DFT results

Task: estimate the optB88-vdW result for tetragonal BaClP in I4mm (remark: without LO-TO splitting).
Answer: ω_max(Γ) 318 1/cm

Q: What does DFT (PBEsol) give for rhombohedral ordered Al0.75In0.25N in R-3m (under 20 GPa pressure)?
A: The calculated electronic band gap is 3.23 eV.

Task: estimate the DFT (PBEsol) result for rhombohedral ordered Ge0.2Si0.8 in R3m (under uniaxial strain of -1.5% in the [11-20] direction).
Answer: calculated electronic band gap 0.23 eV
Experimentally, Ge0.2Si0.8 (alloy, amorphous) has an optical gap of 1.62 eV (film, hydrogenated (a-Si1-xGex:H), glow discharge).

Q: What does PBE+D3(BJ) give for tetragonal AsGaLa in I-4m2 (biaxially strained by -2% in the (100) plane)?
A: The density of states N(E) averaged over approximately EF ± 0.2 eV is 0.303 states/eV per atom, the total energy per atom referenced to zero strain is 4.974 meV per atom and the average in-plane normal stress (+ tensile, − compressive) is -1.883 GPa.

Task: estimate the DFT (PBEsol) result for orthorhombic Al3AsP2 in C222 (biaxially strained by +2.4% in the (001) plane).
Answer: calculated min. direct gap 1.128 eV

Task: estimate the DFT (PBE) result for tetragonal Fe6NiPt in P4/mmm (under uniaxial strain of -0.5% in the [100] direction).
Answer: net magnetic moment μ 2.17 μB per atom

Q: What does r2SCAN meta-GGA give for rhombohedral Al3O6Sc in R3?
A: The electron band mass is 2.65 m0.

Task: estimate the r2SCAN meta-GGA result for gold (Au).
Answer: density of states N(E) averaged over approximately EF ± 0.2 eV 0.269 states/eV per atom and ⟨vF⟩ 14.13 10⁵ m/s

Task: estimate the DFT (PBEsol) result for tetragonal AlIn5P6 in P-4m2 (under 3 GPa pressure).
Answer: hole effective mass mh* harmonically averaged over directions 0.190 m0

Q: What does RPBE give for orthorhombic AgMo in Cmmm?
A: The volume per atom is 16.9 Å^3/atom.

Task: estimate the DFT-LDA result for monoclinic ordered In0.8Ga0.2P in Cm (+3% biaxial strain parallel to (010), zero out-of-plane strain) (remark: doubtful: the gap is so narrow that the bands may be inverted).
Answer: electron band mass 0.03 m0

Q: What does PET-MAD-S 1.6+D3(BJ) (machine-learned potential) give for InGaSSe in P-3m1 (+2.4% biaxial strain in the (0001) plane) (remark: without LO-TO splitting)?
A: The ω_max(Γ) is 298 1/cm.

Q: What does GFN1-xTB (tight binding) give for hexagonal ordered W0.75Mo0.25S2 in P-6m2 (biaxially strained by +1.2% in the (0001) plane)?
A: The calculated min. direct gap is 0.936 eV.
Experimentally, W0.75Mo0.25S2 (alloy, P63/mmc) has a band gap of 2.27 eV (1 layer, 300 K, scanning tunnelling spectroscopy).

Task: estimate the DFT (PBEsol) result for a 2D sheet of HfSe6SnZr.
Answer: cell parameter a 6.516 angstrom, mean nearest-neighbour distance 2.672 angstrom and geometric thickness (center to center of the outermost atoms) 3.171 angstrom

Task: estimate the DFT-LDA result for hexagonal BInN2 in P-6m2 (remark: doubtful: the gap is so narrow that the bands may be crossed or inverted).
Answer: calculated min. direct gap 0.078 eV

Q: What does DFT (PBEsol) give for a 2D sheet of ordered GaTe0.5Se0.5?
A: The softest optical mode frequency at q = 0 (negative if unstable) is 47.92 1/cm.